First-principles data

Compound	Space group	System	Functional	Remark	Result	experimental value
Sc$_{3}$Cu$_{2}$Ga$_{9}$	C2/m, #12	hafnium atom occupying a scandium lattice site (HfSc) (next to 2 Cu and 10 Ga), site fraction 1/6	r²SCAN	-	a-axis lattice constant 10.62 Å; unit-cell edge length b 11.67 Å; c 3.983 Å; average distance from the dopant site to its 12 nearest neighbors 2.959 Å; volume change per atom -0.297 %	-
Co$_{2}$AgAl$_{3}$	P4/mmm, #123	neutral missing aluminum atom (VAl) (8-fold site), calculated in a cell of 24 atoms	PBEsol+DMFT	-	largest paramagnetic-state d-shell local moment at long times 0.112 μB; largest unscreened (instantaneous) d-shell local moment 1.333 μB	-
RbBrCl$_{2}$	P6$_{3}$/mmc, #194	tellurium atom occupying a bromine lattice site (TeBr), site fraction 1/8	HSE06	-	computed HOMO-LUMO gap 1.327 eV; net spin magnetic moment per cell 1 μB; max. atomic spin moment m$_{s}$ 0.611 μB	-
PrSF (100) surface	P4/nmm, #129	3.9 Å slab	r²SCAN	-	IP 5.52 eV	-
Mg2Cd4SeTe5	Pmm2	neutral Mg vacancy (site 1 of 2), 24-atom cell	LDA	doubtful	net spin magnetic moment per cell 0.282 μB; max. atomic spin moment m$_{s}$ 0.065 μB	-
CoCu3In6	P3m1	(11-20) surface, 8.9 Å film	r²SCAN	doubtful	DOS near E$_{F}$ (about ±0.2 eV) 0.365 states/eV per atom	-
CaLaPt$_{4}$In$_{2}$	P$\bar{6}$m2, #187	silver atom occupying a platinum lattice site (AgPt) (next to 3 Ca, 3 In, 1 La and 4 Pt), site fraction 1/16	PBEsol	doubtful	substitution energy E$_{sub}$ 0.83 eV	-
kermesite (Sb2OS2)	P-1	sheet, 2 layers	rev-vdW-DF2	-	m$_{h}$* (harmonic average over directions) 1.877 m0	-
LaNbMnGe$_{2}$	I$\bar{4}$m2, #119	-	BEEF-vdW	-	DOS near E$_{F}$ (about ±0.2 eV) 0.662 states/eV per atom; degree of spin polarisation around E$_{F}$ 26.81 %; max. atomic spin moment m$_{s}$ 2.765 μB	-
Sr2HfS4	Pbam	(100) surface, 7.3 Å film	HSE12s+SOC	-	computed smallest valence-to-conduction band gap at the same k-point 2.138 eV	-
Hg$_{2}$SiTe$_{4}$ (101) surface	I$\bar{4}$2m, #121	16.7 Å slab	HISS	-	computed energy band gap 1.97 eV	-
SrFeRhAs$_{2}$	I$\bar{4}$m2, #119	-	r²SCAN	-	DOS near E$_{F}$ (about ±0.4 eV) 0.463 states/eV per atom	-
Sr2Mg3GaSn4	P-4m2	neutral Sr-on-Mg antisite (5-fold site), 30-atom cell, from the pure elements	PBEsol	-	E$_{form}$ 0.57 eV	-
CoNi$_{3}$Al$_{4}$	C2/m, #12	platinum atom occupying a cobalt lattice site (PtCo), site fraction 1/4	PBEsol	-	substitution energy E$_{sub}$ -0.64 eV	-
AgTl$_{2}$VCl$_{6}$	-	film with its surfaces parallel to the (10$\bar{1}$0) planes, thickness ≈ 12 Å, indices referred to the ordered cell	PBEsol	-	DOS near E$_{F}$ (about ±0.2 eV) 0.718 states/eV per atom; degree of spin polarisation around E$_{F}$ 100 %; max. atomic spin moment m$_{s}$ 1.783 μB	-
InBi	P63mc	(11-20) surface, 4.7 Å film	HSE06	-	computed smallest valence-to-conduction band gap at the same k-point 1.717 eV	-
FeCo$_{4}$Ni$_{7}$ (001) surface	P$\bar{1}$, #2	6.0 Å slab	r²SCAN	-	⟨d$_{NN}$⟩ 2.422 Å; slab thickness d between the centres of the outermost atoms 4.000 Å; separation of the closest pair of atoms 2.397 Å	-
Sr$_{5}$Mg$_{4}$Zn (101) surface	P4/mmm, #123	15.9 Å slab	BEEF-vdW	-	DOS near E$_{F}$ (about ±0.2 eV) 0.992 states/eV per atom	-
Pb$_{4}$SSe$_{3}$	P$\bar{1}$, #2	antimony atom occupying a sulfur lattice site (SbS), site fraction 1/4	optB88-vdW	doubtful	substitution energy E$_{sub}$ 2.26 eV	-
Y$_{2}$VAsO$_{8}$	I$\bar{4}$m2, #119	-	PBEsol	-	polycrystalline shear wave velocity 3.437 km s⁻¹; Debye temperature Θ$_{D}$ from the average sound velocity 486.2 K	-
Ta2WAu	Ama2	-	EAM (force field)	-	polycrystalline shear wave velocity 2.058 km s⁻¹; Debye temperature Θ$_{D}$ from the average sound velocity 262.2 K	-
YScCS (11$\bar{2}$0) surface	R3m, #160	3.6 Å slab	WC	doubtful: it includes the strain energy of another functional's geometry	γ$_{surf}$ 1.39 J m⁻²	-
B2 CoFe	Pm-3m	Os substituting for Fe, 1 in 16	r²SCAN+rVV10	-	DOS near E$_{F}$ (about ±0.4 eV) 0.476 states/eV per atom; degree of spin polarisation around E$_{F}$ -36.17 %; net spin magnetic moment per cell 75.62 μB; max. atomic spin moment m$_{s}$ 3.108 μB	-
MnFe$_{2}$Ge (110) surface	F$\bar{4}$3m, #216	6.0 Å slab	HSE06	-	DOS near E$_{F}$ (about ±0.2 eV) 0.214 states/eV per atom; degree of spin polarisation around E$_{F}$ -3.27 %; max. atomic spin moment m$_{s}$ 3.932 μB	-
hexagonal CdTe	-	-	Stillinger-Weber (force field)	-	volume 34.0 Å3/atom	CdTe (F-43m): volume 34.01 Å³/atom (diffraction)
CrN$_{2}$ (11$\bar{2}$0) surface	P$\bar{6}$m2, #187	8.0 Å slab	MACE-MPA-0+D3(BJ) (machine-learned potential)	-	γ$_{surf}$ 2.78 J m⁻²	-
Ti$_{3}$NbN	Pm$\bar{3}$m, #221	neutral niobium interstitial ($\mathrm{Nb_{i}}$), 35-atom supercell, referenced to the pure elements	MACE-MPA-0 (machine-learned potential)	-	E$_{form}$ 3.85 eV	-
La$_{2}$Cu$_{3}$AuAs$_{4}$	C222, #21	phosphorus atom occupying an arsenic lattice site (PAs) (site 3 of 3), site fraction 1/12	PBEsol	-	substitution energy E$_{sub}$ -0.22 eV	-
TiMo$_{3}$S$_{8}$	Pmm2, #25	neutral interstitial oxygen ($\mathrm{O_{i}}$), 24-atom supercell, referenced to the pure elements	OFR2	doubtful: it includes the strain energy of another functional's geometry	E$_{form}$ -0.34 eV	-
Hf2GeSiO8	Cmmm	neutral H interstitial, 24-atom cell, from the pure elements	r²SCAN	-	E$_{form}$ 0.94 eV	-
MgCu$_{3}$Zn$_{9}$	P$\bar{1}$, #2	neutral missing zinc atom (VZn) (12-fold site), 26-atom supercell, referenced to the pure elements	HSE06	doubtful: it includes the strain energy of another functional's geometry	E$_{form}$ 0.46 eV	-
Ni$_{8}$Ge$_{3}$Si	Imm2, #44	neutral missing nickel atom (VNi) (site 2 of 5), 36-atom supercell, referenced to the pure elements	OFR2	doubtful: it includes the strain energy of another functional's geometry	E$_{form}$ 0.34 eV	-